DFT results

formula & space group & system & theory & volume per atom [Å³ per atom] & experimental value \\
\hline
IrO₅W & Amm2 & - & PET-OMat-S (machine-learned potential) & 13.6 & - \\
C₆Yb & P6₃/mmc & - & PBE+D4 & 10.1 & - \\
LiEuRh & Pnma & - & PBE+U & 21.1 & - \\
Cl₂LiN₂Sc & P2₁/c & - & PBE & 20.4 & - \\
O₆Pb₂SnZr & I4mm & - & PBEsol & 14.0 & - \\
Sn2GeSiO8 & I-4 & - & MACE-MPA-0+D3(BJ) (machine-learned potential) & 10.2 & - \\
CaCu₂Ge₂ & I4/mmm & - & PBEsol & 17.0 & - \\
AlO₃Sc & P3m1 & at 4.5 gigapascals & r2SCAN & 10.7 & AlO3Sc (Pnma) at ambient pressure: volume = 9.30 Å³/atom (293 K, diffraction) \\